Sc2S3-type Yb2Se3: theory against experiment

Formation energy: experiment: -965.7 kJ/mol, or -2.002 eV/atom (formation enthalpy, 298 K, direct synthesis calorimetry) | calculated: r²SCAN+rVV10 -1.845 eV/atom
Volume: experiment: 27.07 Å³/atom (298 K, diffraction) | calculated: r²SCAN+rVV10 27.48 Å³/atom
Density: experiment: 7.33 g/cm³ (orthorhombic) | calculated: r²SCAN+rVV10 7.05 g/cm³